Calculated properties

According to GGA-PBEsol, simple cubic elemental antimony has a bulk modulus of 65 GPa. In experiments on Sb (R-3m), the bulk modulus is 39.8 GPa.
At the GGA-PBE level, GeSi$_{5}$ (P3m1, #156) (-2% uniaxial strain along [0001]) shows a mean transverse strain of 0.337 %.
According to GGA-PBEsol, NbRuCo$_{2}$ (Pmm2, #25) has a lattice constant a of 3.685 Å, a lattice constant b of 3.685 Å, a lattice constant c of 11.03 Å, a density of 10.37 g/cm³, a mean distance to the nearest neighbour of 2.576 Å and a shortest distance from Nb to its first shell of neighbours of 2.532 Å.
According to GGA-PBEsol, GeTiO$_{4}$ (P312, #149) (+0.5% biaxial strain in the (0001) plane) has an electron effective mass of 1.86 electron masses.
According to PET-OMat-S (machine-learned potential), Al3Sn (I4/mmm) has a volume of 19.7 Å³ per atom.
According to GGA-PBE, indium monoantimonide-I (+1% uniaxial strain along [001]) has a volume of 36.2 Å³ per atom. In experiments on unstrained InSb (F-43m), the volume is 33.85 Å³/atom (diffraction).
According to GGA-PBE, 1T-palladium ditelluride has a lowest optical phonon at the zone centre (negative if imaginary) of 77.50 cm⁻¹.
According to GGA-PBEsol, a sheet of TaS2 (+1.5% biaxial strain in its plane) (remark: without LO-TO splitting) has a highest zone-center phonon of 368 cm⁻¹.
According to PBE+U, Ba2NiSbO6 (Fm-3m) has a formation energy of -2.27 eV per atom.
According to PW91, BST 50/50 (R3m, #160) (+1.5% biaxial strain in the (0001) plane, other dimensions held) has a calculated smallest direct gap of 2.264 eV. In the lab, BaSrTi2O6 (alloy, Pm-3m) shows a smallest direct gap of 3.96 eV (film, optical transmittance).
At the GGA-PBEsol level, MgCdZnSe$_{3}$ (P3m1, #156) shows a volume of 25.5 Å³ per atom.
According to PET-OMat-S (machine-learned potential), AgCuTa$_{2}$O$_{6}$ (R32, #155) (-1% uniaxial strain along [0001]) has an energy relative to the unstrained cell of 0.607 meV/atom and a uniaxial stress, positive in tension of -1.625 GPa.
According to r²SCAN, MoPd$_{2}$NiGe$_{2}$ (P$\bar{4}$m2, #115) (-1.6% biaxial strain in the (100) plane) has a lattice constant c of 6.660 Å, a density of 9.625 g/cm³ and a strain normal to the (100) plane of 2.641 %.
At the GGA-PBEsol level, Ba2CaHf3O9 (P-3m1) shows a formation energy of -3.36 eV per atom.
According to r²SCAN, a sheet of MoSe2 (+0.75% biaxial strain in its plane) has an electron affinity of 4.16 eV.
According to GGA-PBE, InGaSc$_{2}$N$_{4}$ (P$\bar{4}$2m, #111) (on the lattice of InGaAl2N4) has a calculated band gap of 2.03 eV.